First-principles data

r2SCAN0 gives CsSnH (Ama2) a computed smallest direct gap of 2.009 eV.
WC predicts that ZrCoAs (F-43m) (+2.4% biaxial strain in the (001) plane, other dimensions held) has a computed smallest direct gap of 1.772 eV.
hybrid DFT (HSE06) predicts that Ge2BiSbSe5 (Cm) (+1% uniaxial strain along [100], other dimensions held) has a computed smallest direct gap of 0.600 eV, an energy relative to the unstrained cell of 0.393 meV/atom and a uniaxial stress, positive in tension of 0.464 GPa.
RS-DDH+SOC gives magnesium indium telluride (MgIn2Te4) (P-42m) a computed smallest direct gap of 1.413 eV.
HSE06+D3(BJ) predicts that AsPO2F6 (P-1) (at 2 GPa) has a computed smallest direct gap of 7.484 eV.
Experimentally, CdS (greenockite, P63mc) at ambient pressure has a band gap of 2.4 eV. hybrid DFT (HSE06) gives wurtzite CdS (P63mc) (at 3 GPa) a computed smallest direct gap of 2.100 eV.
hybrid DFT (HSE06) predicts that Li3Hg2In3Te8 (P-4) has a computed smallest direct gap of 1.591 eV and a hole mass (harmonic mean over directions) of 0.310 m_e.
MGGAC predicts that Li2ThSnSe4 (P2/m) (-1% biaxial strain in the (001) plane) has a computed smallest direct gap of 1.204 eV.
B1WC gives CsInBr2 (R-3m) (+1.5% biaxial strain in the (0001) plane) a computed smallest direct gap of 3.736 eV, an energy relative to the unstrained cell of 0.541 meV/atom and a mean in-plane stress, positive in tension of 0.199 GPa.
Experiment gives unstrained ZnO (wurtzite, P63mc) a band gap of 3.2 eV. HISS gives wurtzite ZnO (P63mc) (+1% uniaxial strain along [1-100]) a computed smallest direct gap of 3.458 eV, an energy relative to the unstrained cell of 0.523 meV/atom and a uniaxial stress, positive in tension of 1.446 GPa.
MS0 gives Sr2AgAuO4 (C2/m) a computed smallest direct gap of 2.022 eV.
hybrid DFT (HSE06) gives BiGaWO6 (P312) a computed smallest direct gap of 2.852 eV.
DFT (PBEsol) gives Cd6Be2Se5Te3 (P3m1) (remark: doubtful: the gap is so narrow that the bands may be crossed or inverted) a computed smallest direct gap of 0.063 eV.
hybrid DFT (HSE06) predicts that CaAg2S2 (P-3m1) has a computed smallest direct gap of 1.965 eV.
Experimentally, unstrained SiO2 (P42/mnm) has an optical gap of 8.75 eV (single crystal, 290 K, optical absorption threshold). hybrid DFT (HSE06) gives rutile-type silicon dioxide (-1% uniaxial strain along [100]) a computed smallest direct gap of 7.708 eV.
DFT (r2SCAN) predicts that AuPO4 (C2/c) has a computed smallest direct gap of 2.163 eV.
SCAN+rVV10 predicts that Rb2Li2MgZnSe4 (C222) has a computed smallest direct gap of 2.881 eV.
M06-HF gives RbInO2 (R-3m) a computed smallest direct gap of 10.84 eV.
In experiments on NaInO2 (rhombohedral delafossite, R-3m), the band gap is 3.9 eV (powder, diffuse reflectance spectroscopy). hybrid DFT (HSE06) predicts that sodium indate (NaInO2) (R3m) has a computed smallest direct gap of 3.438 eV.
DD-RSH-CAM predicts that Al2Cu2S2TeSe (Cm) has a computed smallest direct gap of 1.148 eV.
hybrid DFT (HSE06) gives MgAg2SnTe4 (I-4) (+2.4% uniaxial strain along [100]) a computed smallest direct gap of 1.102 eV, an energy relative to the unstrained cell of 1.429 meV/atom and a uniaxial stress, positive in tension of 0.581 GPa.
B3LYP gives aluminium monotelluride (AlTe) (R3m) a computed smallest direct gap of 2.929 eV.
hybrid DFT (HSE06) predicts that Mg2Cd3Se3Te2 (R3m) (-3.6% uniaxial strain along [0001]) has a computed smallest direct gap of 1.351 eV, an energy relative to the unstrained cell of 6.995 meV/atom and a uniaxial stress, positive in tension of -1.983 GPa.
BEEF-vdW predicts that 2H-tungsten telluride has a computed smallest direct gap of 0.972 eV.